crystal; space group; system; functional; result; experimental value
cobalt monoboride; Pnma; -; SevenNet-0 (machine-learned potential); cell volume per atom 7.7 A^3/atom; volume 7.86 Å³/atom (diffraction)
HfS2; P63mc; sheet, 4 layers; LDA (VWN); computed Eg 0.84 eV; bulk HfS2 (P-3m1): band gap 1.96 eV